DFT results

## 4H-NbSe2 in P-6m2, sheet, 4 layers
r²SCAN results
remark: doubtful: the result may have an error that comes from the set-up or the analysis
work function: 5.70 eV
measured: NbSe2 (P63/mmc): work function 5.9 eV

## Zn4S3Se in Cm, No. 8, (010) facet, 9.6-Å-thick slab
PBE0@PBE results
ionization potential: 7.17 eV

## Ni2Cu3 in I4/mmm, No. 139, (110) facet, 3.5-Å-thick slab
EAM (force field) results
surface energy: 2.62 J/m²

## Hf2ZrSe6, ultrathin sheet
r²SCAN results
electron affinity: 5.04 eV

## IrSi in P213, Pd substituting for Ir, 1 in 16
r²SCAN results
calculated gap between filled and empty levels: 0.000 eV

## Pt3Ge2 in Cmcm, No. 63
PBE results
density of states within about 0.4 eV of the Fermi level: 0.404 states/eV per atom

## MgCdZn2O4 in P3m1, No. 156
MACE-MPA-0 (machine-learned potential) results
energy of formation: -1.73 eV per atom

## MgAgAs-type ScAuSn
LDA results
remark: doubtful: it includes the strain energy of another functional's geometry
energy of formation: -0.87 eV per atom

## GeSi3 in R3m, No. 160, (11-20) facet, H-passivated thin film, t = 5.8 Å
HSE06@PBE results
calculated smallest direct gap: 2.139 eV

## CdBiO2Br in P21/m, No. 11, (010) facet, 8.4-Å-thick slab
PBE+D3(BJ) results
ionization potential: 6.28 eV

## Hf2ZrC3 in Immm
PBE results
energy of formation: -0.97 eV per atom

## α-platinum dioxide in P-3m1, No. 164, ultrathin sheet, 1 layer thick
LDA (VWN) results
mean electron mass: 1.32 electron masses